Computed values

Q: What does r2SCAN+rVV10 give for In5P3Te3 (0 1 0) in Cm?
A: The surface energy γ is 0.61 J/m2.

Q: What does r2SCAN+DMFT at 600 K with U = 10.1 eV and a fixed double counting, paramagnetic give for CoO3Sr in C2/m (u: 10.1, double counting: fixed, kelvin: 600)?
A: The DMFT gap in the paramagnetic phase is 0.0 eV, the largest long-lived local moment of the paramagnet along a single axis from dynamical mean-field theory is 0.82 μ_B and the largest DMFT instantaneous local moment m_inst along the spin quantisation axis is 1.54 μ_B.

Q: What does r2SCAN+rVV10 give for the H interstitial (H(i)) in TaTe4 in P4/ncc?
A: The binding energy of an extra hydrogen atom to the host lattice is -0.97 eV, the ΔV_rel(H_i) is 12.3 Å³ and the M_tot(host cell + one H atom) − M_tot(host cell) is 0.00 μ_B.

Task: estimate the r2SCAN meta-GGA result for TiGeSi in C2/c.
Answer: mean energy for a set of vacant lattice sites 1.96 eV

Task: estimate the r2SCAN meta-GGA result for orthorhombic BMo.
Answer: average volume per atom 10.3 Å³/atom
Measurements on BMo (I41/amd) find a volume of 10.23 Å³/atom (diffraction).

Q: What does r2SCAN+rVV10 give for Ba12O5Si3 in Ia-3d?
A: The D_calc is 4.66 g/cm^3, the energy relative to the most stable decomposition products is 122 meV per atom, the cohesive energy (E_coh) is 4.30 eV/atom and the N(EF) is 0.64 per eV per atom.

Task: estimate the r2SCAN meta-GGA result for Ba4SbCl5 in Pmn21.
Answer: D_calc 4.16 g/cm^3, energy relative to the most stable decomposition products 73 meV per atom and cohesive energy (E_coh) 4.20 eV/atom

Task: estimate the r2SCAN meta-GGA result for a dilute Nb solute in C5HfTa5 in C2/m.
Answer: niobium heat of solution -0.71 eV, enthalpy of solution of Nb at saturation -0.07 eV and change in crystal volume on incorporating a single niobium impurity 0.6 Å³